Calculated properties

Formula & Symmetry & Case & measured & Method & Remark & Result \\
\hline
BaLaAlS4 & P21/m & Si substituting for Al, 1 in 4 & - & DFT (r2SCAN) & - & calculated widest band gap in the vicinity of the Fermi level 2.200 eV; calculated electronic gap between occupied and empty levels 0.000 eV \\
In3TeSeS & P3m1 & - & - & SG4 & - & calculated widest band gap in the vicinity of the Fermi level 0.305 eV; calculated electronic gap between occupied and empty levels 0.305 eV \\
calcium bismuth oxide (Ca4Bi6O13) & Pm & - & Ca4Bi6O13 (Amm2): band gap 2.82 eV (powder, diffuse reflectance) & hybrid DFT (HSE06) & - & calculated widest band gap in the vicinity of the Fermi level 2.970 eV; calculated electronic gap between occupied and empty levels 2.970 eV \\
SrClBr & Pm & neutral Br monovacancy (3-fold site), 24-atom cell & - & hybrid DFT (HSE06) & - & calculated widest band gap in the vicinity of the Fermi level 4.133 eV; calculated electronic gap between occupied and empty levels 0.938 eV; total spin moment m_s of the cell 1 Bohr magnetons; maximum local spin moment 0.036 Bohr magnetons \\
potassium phosphide (K2P3) & Fddd & Ba dopant on a K site (8-fold site), 1 in 16 & - & DFT (PBEsol) & - & calculated widest band gap in the vicinity of the Fermi level 0.692 eV; calculated electronic gap between occupied and empty levels 0.000 eV \\
barium tungstate & C2/c & Zn dopant on a W site, 1 in 4 & - & hybrid DFT (HSE06) & - & calculated widest band gap in the vicinity of the Fermi level 2.840 eV; calculated electronic gap between occupied and empty levels 2.840 eV; total spin moment m_s of the cell 4 Bohr magnetons; maximum local spin moment 0.843 Bohr magnetons \\
Pb2STe & P1 & - & - & vdW-DF3-opt2 & - & calculated widest band gap in the vicinity of the Fermi level 0.537 eV; calculated electronic gap between occupied and empty levels 0.537 eV \\
magnesium zinc oxide (Mg5Zn3O8) & R-3m & - & - & hybrid DFT (HSE06) & - & calculated widest band gap in the vicinity of the Fermi level 3.839 eV; calculated electronic gap between occupied and empty levels 3.839 eV \\
4H-zinc sulfide & - & - & band gap 3.85 eV (4H) & DFT (LDA) & - & calculated widest band gap in the vicinity of the Fermi level 2.094 eV; calculated electronic gap between occupied and empty levels 2.094 eV \\
Pb8Se3Te5 & P2/m & Sb dopant on a Te site (site 1 of 3), 1 in 10 & - & hybrid DFT (HSE06) & - & calculated widest band gap in the vicinity of the Fermi level 0.721 eV; calculated electronic gap between occupied and empty levels 0.000 eV \\
CuGa3As2Te2 & P-4m2 & - & - & DFT (r2SCAN) & - & calculated widest band gap in the vicinity of the Fermi level 0.334 eV; calculated electronic gap between occupied and empty levels 0.334 eV \\
α-tin monosulfide & Pnma & - & band gap 1.09 eV (orthorhombic, 300 K, direct) & r²SCAN0 & - & calculated widest band gap in the vicinity of the Fermi level 2.145 eV; calculated electronic gap between occupied and empty levels 2.145 eV \\
chalcopyrite silver aluminum selenide & - & Zr dopant on an Al site, 1 in 10 & undoped AgAlSe2 (I-42d): band gap 2.55 eV & r²SCAN+rVV10 & - & calculated widest band gap in the vicinity of the Fermi level 1.571 eV; calculated electronic gap between occupied and empty levels 0.176 eV \\
cesium gold copper arsenide (Cs4AuCuAs2) & C2/m & neutral Cu monovacancy, 32-atom cell & - & CAM-B3LYP & doubtful & calculated widest band gap in the vicinity of the Fermi level 3.301 eV; calculated electronic gap between occupied and empty levels 3.301 eV \\
WMo3Se3Te5 & P1 & S substituting for Te (site 2 of 5), 1 in 10 & - & hybrid DFT (HSE06) & - & calculated widest band gap in the vicinity of the Fermi level 1.045 eV; calculated electronic gap between occupied and empty levels 1.045 eV \\
galena (lead sulfide) & Fm-3m & Sn dopant on a Pb site, 6.25% Sn & undoped PbS (Fm-3m): band gap 0.41 eV (direct) & LC-ωPBE & doubtful: the cell, or its vacuum, may be too small for this result & calculated widest band gap in the vicinity of the Fermi level 4.380 eV; calculated electronic gap between occupied and empty levels 4.380 eV \\